Within MACE-MPA-0 (machine-learned potential), Hg1 Li1 Sn1 in P6₃/mmc is found to have a volume per atom of 23 Å³/atom. CrFeRh2 in I4/mmm was studied in DFT (PBEsol) (remark: doubtful), where its volume per atom equals 13 Å³/atom. Within revPBE+D3(BJ), Ag1 I1 O4 in I4̄2m is found to have a volume per atom of 17 Å³/atom. Measurements on Ag1 I1 O4 (I41/a) find a volume of 14.51 Å³/atom (diffraction). Within DFT (PBE), Co2 Si2 Ti1 V1 in Pmn2₁ ((001) plane strained biaxially by -0.75%) is found to have a volume per atom of 12 Å³/atom. Al2 In1 N3 in P3m1 ((0001) plane strained biaxially by -4.5%) was studied in DFT-LDA, where its volume per atom equals 11 Å³/atom. Al1 Bi2 O6 Sc1 in P4/mmm was studied in MACE-MPA-0 (machine-learned potential), where its volume per atom equals 12 Å³/atom. Mo1 Si2 Ti1 in Pmc2₁ was studied in PET-MAD-S 1.6 (machine-learned potential), where its volume per atom equals 14 Å³/atom. Within DFT (PBEsol), Hf4Sn3Ge in P-43m is found to have a volume per atom of 32 Å³/atom. MnZn5O6 in P3m1 (+1.5% uniaxial strain along [11-20]) was studied in rigid-ion Morse (force field), where its volume per atom equals 12 Å³/atom. Within DFT-LDA, In1 N4 Sc3 in R3̄m is found to have a volume per atom of 11 Å³/atom. Ta3Nb2VN6 in P-6 was studied in DFT (PBEsol), where its volume per atom equals 11 Å³/atom. Al2 Nb1 Ru4 Ti1 in P4/mmm was studied in AM05, where its volume per atom equals 14 Å³/atom.